DFT results

Crystal; Space group; System; Method; Remark; Result; experimental value
LaCoAl; P4/nmm; -; DFT (r2SCAN); -; energy of formation -0.23 eV/atom; -
MnZrO4; #13; -; DFT (r2SCAN); -; volume 10.3 Å³/atom; -
Ba4Sc3O8; #139; -; DFT (r2SCAN); -; net moment 0.00 μB/atom; -
CsHf2TaS6(0001); #193; -; DFT (r2SCAN); -; surface energy 0.19 J/m2; -
Li4MgGa2SnO8; #78; -; DFT (r2SCAN); -; net moment 0.00 μB/atom; -
ordered Ca3Zr3.5Ti0.5B7O21; #148; -; DFT (r2SCAN); -; "shear modulus 59 GPa; Young's modulus 153 GPa"; -
CsBeSi3P5; #15; -; DFT (r2SCAN); -; volume 21.4 Å³/atom; -
Cd4(NO3)F7(40-1); #8; -; r2SCAN+rVV10; a learned potential puts a cut that couldn't be used 0.30 J/m² lower; "semilocal electron affinity 4.65 eV; semilocal ionisation energy 7.50 eV"; -
IrCuB; #43; -; DFT (r2SCAN); -; volume 11.7 Å³/atom; volume 11.74 Å³/atom (diffraction)
Ca3Cd2As2S2; R-3m; -; r2SCAN+rVV10; -; energy of formation -1.48 eV/atom; -
Sc3N2H3; #166; -; DFT (r2SCAN); -; "density 3.88 g/cm³; energy above competing phases 25 meV/atom; cohesive energy 4.95 eV/atom; states at Fermi level 0.05 per eV per atom"; -
In4Nb7Mo5O24; Cm; -; DFT (r2SCAN); -; "shear modulus 25 GPa; Young's modulus 63 GPa"; -
Nd3InB24; Im-3m; -; DFT (r2SCAN); -; volume 10.2 Å³/atom; -
V8O15; #2; -; DFT (r2SCAN); -; "shear modulus 96 GPa; Young's modulus 249 GPa"; -
CsBe3Si5P9; P2221; -; r2SCAN+rVV10; -; energy of formation -0.40 eV/atom; -
ZrCuGe2(113); #129; -; DFT (r2SCAN); -; work function 4.10 eV; -
YFeGe2O7; P21/c; -; r2SCAN+U; -; net moment 0.00 μB/atom; -
bismuth disulfide (BiS2); #14; -; r2SCAN+rVV10; -; net moment 0.00 μB/atom; -
Ce3Si6N11; #100; -; hybrid DFT (HSE06); -; calculated band gap 3.53 eV; -
MgCdSn2P4; I-4; -; r2SCAN+rVV10; -; bulk modulus 66 GPa; -
Zr36Al17SiC18; P-6m2; -; DFT (r2SCAN); -; net moment 0.00 μB/atom; -
MgInSbTe; #29; -; the study of doping limits (r2SCAN+rVV10, against HSE06's band edges); -; "p-type doping limit above the valence-band top 0.09 eV; n-type doping limit below the conduction-band bottom 0.11 eV"; -
RaCd2As2; #164; -; r2SCAN+rVV10; -; "shear modulus 29 GPa; Young's modulus 73 GPa"; -
Ni8O7; #225; vacancy: Ni1; r2SCAN, with the LDA for the positron; -; "positron lifetime in the perfect crystal 107 ps; share of the positron within 2 Å of the missing Ni1 85 %"; -
KLu2CuSe4; #63; -; r2SCAN+rVV10; -; "binding energy of a hydrogen-like donor 77.0 meV; orbital radius of a hydrogen-like donor 6.4 Å; static permittivity that screens a point charge 14.7"; -
Hf5Pt2Cu3In3Sn2; #160; -; r2SCAN+rVV10; -; energy of formation -0.56 eV/atom; -
Na2CdTe2; Ibam; (121) surface; r2SCAN+rVV10; -; surface energy 0.38 J/m2; -
caesium nitrite (CsNO2); #152; -; hybrid DFT (HSE06); -; "calculated least direct gap 4.54 eV; calculated band gap with spin-orbit coupling 4.52 eV"; -
Te16O33; #1; -; hybrid DFT (HSE06); -; calculated band gap with spin-orbit coupling 4.06 eV; -
Mg2NiO4; #65; -; r2SCAN+U; -; energy of formation -2.12 eV/atom; -
As6S5; #1; non-spin-polarized; r2SCAN+rVV10; -; volume 26.1 Å³/atom; -
silver indium disulfide (AgInS2); #166; -; DFT (r2SCAN); -; volume 19.9 Å³/atom; volume 19.76 Å³/atom (diffraction)